When HfBaSi3O9 [P-6c2, hexagonal] (+0.8% (0001) biaxial strain) is calculated with BLYP, the electron effective mass m* is 0.64 m₀.
In experiments on MgTiO3 (R-3), the volume is 10.25 Å³/atom (diffraction). When MgTiO3 [P4mm] is calculated with MACE-MPA-0 (machine-learned potential), the cell volume per atom is 13.1 A^3/atom.
When orthorhombic MnFe$_2$Co$_2$ [Fmmm, orthorhombic] is calculated with PBE, the formation energy from the elements is 0.06 eV per atom.
When K2BaSnO4 [C2/m] (+3.6% biaxial strain in the (100) plane) is calculated with PBEsol, the unit cell dimension a is 12.17 Å, the unit cell dimension b is 3.571 Å, the lattice parameter c is 6.716 Å, the D$_{calc}$ is 4.568 g/cm3, the average distance from each atom to its closest neighbor is 2.323 Å and the min. Sn–1NN distance is 2.059 Å.
When orthorhombic WVN$_2$ [Pmma, orthorhombic] is calculated with r²SCAN, the mean density of states in a window of roughly ±0.2 eV centred on E$_F$ is 0.484 states/eV per atom.
We ran r²SCAN on MoZrS4 [Cmmm] (at 1 GPa) and found that its cell volume per atom is 20.8 A^3/atom.
We ran rSCAN on a two-dimensional (2D) nanosheet of CrFeBr$_6$ (in-plane ε$_{xx}$ = ε$_{yy}$ = -0.8%) (remark: not the ground state) and found that its electron affinity (EA) is 5.99 eV.
We ran PBE on rhombohedral Li$_8$GeO$_6$ [R$\bar{3}$, rhombohedral] (-0.8% biaxial strain parallel to (0001)) and found that its hole eff. mass (directional harmonic avg.) is 2.319 m₀.
When SrTiO3 (cubic perovskite, Pm-3m) is measured, the highest zone-centre phonon is 546 cm⁻¹ (earlier experimental reports). When orthorhombic SrTiO$_3$ [Imma, orthorhombic] is calculated with PBEsol (remark: without LO-TO splitting), the highest-frequency Γ mode without LO–TO splitting is 820 cm^-1.
We ran WC on tetragonal CoAgZn$_2$ [P4/mmm, tetragonal] (+0.5% biaxial strain parallel to (001)) and found that its average v$_F$ is 4.896 10⁵ m/s.
When CuCoAl2 [P4/mmm] (on the lattice of TiCoAl2) is calculated with WC, the mean density of states in a window of roughly ±0.2 eV centred on E$_F$ is 0.660 states/eV per atom and the average v$_F$ is 4.162 10⁵ m/s.
We ran SevenNet-l3i5 (machine-learned potential) on cubic CuAg$_2$Sn [Fm$\bar{3}$m, cubic] and found that its formation energy from the elements is 0.10 eV per atom.